Simulation summary

hybrid DFT (HSE06) run on BaAuSn, film, in (112̄0) orientation,, about 12 Å thick, with Si for the outermost Sn finished: calculated band gap = 0.00 eV
HISS run on monoclinic Mg₂Cd₂STe₃ (010) (Cm), 8.9 Å film finished: calculated band gap = 3.11 eV
DFT (PBEsol) run on triclinic LaPtO₄ (P1̄) finished: calculated band gap = 0.00 eV
HSE03 run on tetragonal KNa₂VO₄ (100) (I4̄2m), 14.3 Å film finished: calculated band gap = 4.75 eV
r2SCAN+rVV10 run on rhombohedral LuOH (R3̄m) finished: calculated band gap = 3.11 eV
DFT (PBEsol) run on cubic ScRu₂Bi (110) (Fm3̄m), 6.8 Å film finished: calculated band gap = 0.00 eV
PBEsol+D3(BJ) run on orthorhombic InGaAsSb (P222₁) finished: calculated band gap = 0.00 eV
HISS run on monoclinic BiSb₃Te₆ (010) (P2₁/m), 4.3 Å film finished: calculated band gap = 1.72 eV [lab value: bulk BiSb3Te6 (alloy, R-3m): band gap = 0.17 eV (FTIR absorption edge)]
DFT (r2SCAN) run on FePt5 (P4/mmm), (110) surface, 3.9 Å film finished: calculated band gap = 0.00 eV
r2SCAN+D3(BJ) run on Ta4AuSiC2 (P-6m2), (11-20) surface, 6.3 Å film finished: calculated band gap = 0.00 eV
HISS run on monoclinic Ba₃Ag₄Sn₂ (010) (C2/m), 9.6 Å film finished: calculated band gap = 0.00 eV
sX-LDA run on FrNa2LiCu2P2 (C2/m) finished: calculated band gap = 1.20 eV
mBEEF run on LiInSi2O6 (C2/c), (001) surface, 10.1 Å film finished: calculated band gap = 2.28 eV
hybrid DFT (HSE06) run on trigonal PdTl₂F₆ (101̄1) (P3̄m1), 10.4 Å film finished: calculated band gap = 3.70 eV
hybrid DFT (HSE06) run on hexagonal Ti₄SbN₂S (112̄0) (P6̄m2), 7.9 Å film finished: calculated band gap = 0.00 eV
DFT (PBEsol) run on tetragonal Mo₄Cr₃ (100) (I4/mmm), 4.5 Å film finished: calculated band gap = 0.00 eV